Calculated properties

NaNiFeF6 (No. 163) / r²SCAN+U / mean atomic spin moment of nickel including its induced spin density 2 Bohr magnetons / mean atomic spin moment of iron including its induced spin density 5 Bohr magnetons
(NO2)BiF6 (Cmmm) / r²SCAN+rVV10 shifted to the HSE06 gap / E_onset (direct absorption, α = 1/μm) 5.40 eV / calculated blueshift of the absorption onset from the bandgap 0.33 eV / E_onset (direct absorption, α = 10/μm) 5.76 eV / direct contribution to the absorption coefficient at 589 nm 0.00 per μm / ideal solar cell efficiency η (thickness L = 0.5 μm, direct absorption) 0.0 %
NaCoH2BP2O9 (No. 14) / r²SCAN+U / occupation n_3d per Co atom 7.2 / DOS-weighted average of E − E_VBM over occupied Co 3d states -2.18 eV / occupation n_1s per H atom 0.4 / DOS-weighted average of E − E_VBM over occupied H 1s states -8.07 eV / occupation n_2p per B atom 1.1 / DOS-weighted average of E − E_VBM over occupied B 2p states -7.43 eV
YClF2 (No. 63) / r²SCAN shifted to the HSE06 gap / a-axis refractive index at 589 nm 1.75 / RI at 589 nm (along b) 1.80 / index of refraction along c at a wavelength of 589 nm 1.69
CaCo2Ga (No. 51) / r2SCAN / ΔHf -0.20 eV atom⁻¹
Ba2LaCu3O6 (P4/mmm) / r²SCAN+U / abs(CQ) for La 56.4 MHz / frequency of the uppermost La NQR line 12.1 MHz
Ca5Pd (No. 62) / r2SCAN / ΔHf -0.28 eV atom⁻¹
YAu2Zn2 (I4/mmm) / r2SCAN / unscreened plasma energy of the conduction electrons 6.50 eV / minimum unscreened plasma energy over polarizations 5.91 eV / ħω of the lowest plasmon 11.32 eV / −ε′/ε″ (633 nm) 1.5 / solar absorptivity of the opaque material 30 % / luminous transmittance of a 10 nm thick film 44 %
wurtzite-stannite Cu2MnSiS4 / r²SCAN shifted to the HSE06 gap / a-axis refractive index at 589 nm 2.56 / RI at 589 nm (along b) 2.62 / index of refraction along c at a wavelength of 589 nm 2.65
Y2InSi2 (Pbam) / r2SCAN / ΔHf -0.74 eV atom⁻¹
CaPt4Ga2 (No. 136) / r2SCAN / small-sphere absorption in water over the 400–700 nm range 15 μm²/μm³ / small-sphere absorption in water over the 700–1350 nm range 5.1 μm²/μm³
PdPt6Sn (No. 123) / r2SCAN / R(450 nm) 59 % / R(550 nm) 63 % / R(633 nm) 64 % / R(650 nm) 64 %
La4MgMo2O12 (No. 2) / r²SCAN+U / bulk elastic modulus 107 GPa
PbPtCrO6 (No. 163) / r²SCAN shifted to the HSE06 gap / RI (long-wavelength limit) 3.22 / electronic contribution to the dielectric constant 10.4 / refractive index at a wavelength of 589 nm 3.42 / birefringence in the long-wavelength limit 0.062 / optical anisotropy Δn (589 nm) 0.666 / E_onset (direct absorption, α = 1/μm) 1.42 eV
GaV2O4 (No. 141) / r²SCAN+U / C11 335 GPa / C12 133 GPa / C13 150 GPa / C33 320 GPa / C44 55.6 GPa / C66 69.6 GPa
LaInSb2 (No. 123) / r²SCAN+rVV10 / small-sphere absorption in water over the 400–700 nm range 19 μm²/μm³ / small-sphere absorption in water over the 700–1350 nm range 2.9 μm²/μm³
Ac2AuP2O (No. 12) / r2SCAN / ΔHf -1.93 eV atom⁻¹
Pd2CuGa (No. 139) / r2SCAN / interband ε2 averaged over 800–2500 nm 12
FrVI3 (No. 194) / r²SCAN+U+rVV10 / maximum integrated spin magnetization within an atomic sphere 2.67 Bohr magnetons / energy difference E_non-AM − EAM between the most stable non-altermagnetic and altermagnetic orders -0.9 meV per magnetic atom
Ag4Au8Si (No. 25) / r2SCAN / imaginary part of the interband dielectric function at 0.5 eV 146 / imaginary part of the interband dielectric function at 0.75 eV 79 / imaginary part of the interband dielectric function at 1 eV 41 / imaginary part of the interband dielectric function at 1.25 eV 29 / imaginary part of the interband dielectric function at 1.5 eV 18 / imaginary part of the interband dielectric function at 2 eV 6.8
Pd8InP2 (No. 12) / r2SCAN / imaginary part of the interband dielectric function at 3 eV 9.5 / imaginary part of the interband dielectric function at 5 eV 6.4
La2Pd2In (No. 127) / r2SCAN / Re εr at 633 nm wavelength -2.0 / Im(ε) at 633 nm 14
C36H16F10O2 (No. 2) / r2SCAN / r2SCAN band gap without spin-orbit coupling 1.88 eV
rock-salt CsH (Fm-3m) / r²SCAN+rVV10 / bandgap pressure coefficient αP -118 meV/GPa / calculated band gap volume deformation potential 1.24 eV / calculated derivative of the smallest direct gap with respect to ln V 1.24 eV / modulus of hydrostatic compression 10.5 GPa [experiment: bulk modulus 8 GPa (powder, high-pressure X-ray diffraction)]